Computed values

r²SCAN+SOC run on YRh4CuGa2 (P4/mmm) finished: atomic volume = 14.7 Å³ per atom
HSE06 run on indium gold arsenide In4AuAs5 (Imm2, orthorhombic) finished: atomic volume = 27.6 Å³ per atom
SevenNet-l3i5 (machine-learned potential) run on Cu2HgSiSeS2Te (Cm, monoclinic), uniaxial [100] strain of -1% finished: atomic volume = 22.8 Å³ per atom
LDA run on NbRuNiAl intermetallic (I-4m2, tetragonal) finished: atomic volume = 13.5 Å³ per atom
HISS run on antiperovskite Lu3AlC (Pm-3m) finished: atomic volume = 21.3 Å³ per atom
LDA run on Y2ZrIr3 intermetallic (P-3m1, trigonal) finished: atomic volume = 18.4 Å³ per atom
rev-vdW-DF2 run on HfRuRhGa (F-43m) finished: atomic volume = 15.2 Å³ per atom
MACE-MPA-0 (machine-learned potential) run on LaLuNi6Cu4 intermetallic (P6/mmm, hexagonal) finished: atomic volume = 14.4 Å³ per atom
LAK run on SrAsH (P21/m) finished: atomic volume = 23.1 Å³ per atom
PET-OMat-S (machine-learned potential) run on TiTa3Nb4 intermetallic (P4/mmm, tetragonal) finished: atomic volume = 18.1 Å³ per atom
r²SCAN run on NaSnH (P21/m) finished: atomic volume = 21.6 Å³ per atom
HSE06 run on RhPt2Sn intermetallic (P4/mmm, tetragonal), uniaxial [110] strain of +2.4% finished: atomic volume = 15.8 Å³ per atom
MS0 run on gold indium telluride AuInTe2 (P1, triclinic), under biaxial strain of -1.6% in the (001) plane finished: atomic volume = 31.7 Å³ per atom
HSE06 run on rubidium sodium zinc oxide RbNaZnO2 (I4mm, tetragonal) finished: atomic volume = 20.2 Å³ per atom
r²SCAN+D3(BJ)-ATM run on In4BP5 (R3m) finished: atomic volume = 22.8 Å³ per atom
r²SCAN+D4 run on CaCu2SiTe4 (I-42m, tetragonal) finished: atomic volume = 29.1 Å³ per atom
GGA-PBEsol run on lanthanum copper germanide LaCu3Ge (Cm, monoclinic) finished: atomic volume = 17.1 Å³ per atom
TPSS run on hexagonal CdSe, under biaxial strain of +2% in the (10-10) plane finished: atomic volume = 30.3 Å³ per atom [measured: unstrained CdSe (P63mc): volume 28.05 Å³/atom (diffraction)]
GGA-PBEsol run on zirconium tantalum niobium boride ZrTa2NbB4 (Pmm2, orthorhombic) finished: atomic volume = 11.6 Å³ per atom
HSE06 run on calcium molybdenum oxide CaMoO4 (P2/c, monoclinic) finished: atomic volume = 13.0 Å³ per atom [measured: CaMoO4 (I41/a): volume 12.99 Å³/atom (298 K, diffraction)]
LDA run on In4N2PAs (I-4, tetragonal) finished: atomic volume = 20.0 Å³ per atom
optB88-vdW run on 3R-TaS2 (R3m, rhombohedral), under biaxial strain of -1% in the (0001) plane finished: atomic volume = 19.5 Å³ per atom [measured: unstrained TaS2 (Fmm2): volume 35.06 Å³/atom (diffraction)]
LDA run on Mg3Zn2O5 (R-3m) finished: atomic volume = 9.2 Å³ per atom
PET-MAD-S 1.6 (machine-learned potential) run on magnesium mercury zinc sulfide MgHg2Zn3S6 (P3m1, trigonal), at 1 GPa finished: atomic volume = 21.8 Å³ per atom
LDA run on HfZrCN (Pmm2, orthorhombic) finished: atomic volume = 11.8 Å³ per atom
HSE06 run on hcp In finished: atomic volume = 26.9 Å³ per atom [measured: In (I4/mmm): volume 26.14 Å³/atom (diffraction)]
GGA-PBEsol run on Li2SiS3 (Cmc21, orthorhombic), at 6 GPa finished: atomic volume = 17.1 Å³ per atom
SevenNet-l3i5 (machine-learned potential) run on MgPdF6 (Fm-3m) finished: atomic volume = 15.3 Å³ per atom [measured: MgPdF6 (R-3): volume 12.06 Å³/atom (diffraction)]
HSE06 run on InGa2NAs2 (Imm2) finished: atomic volume = 20.0 Å³ per atom
r²SCAN+SOC run on yttrium carbide YC (Cmcm, orthorhombic) finished: atomic volume = 16.2 Å³ per atom
GGA-PBEsol run on lithium indium aluminum selenide Li2InAlSe4 (I-4, tetragonal) finished: atomic volume = 24.3 Å³ per atom
r²SCAN run on TaSiC2 (P63mc, hexagonal) finished: atomic volume = 12.3 Å³ per atom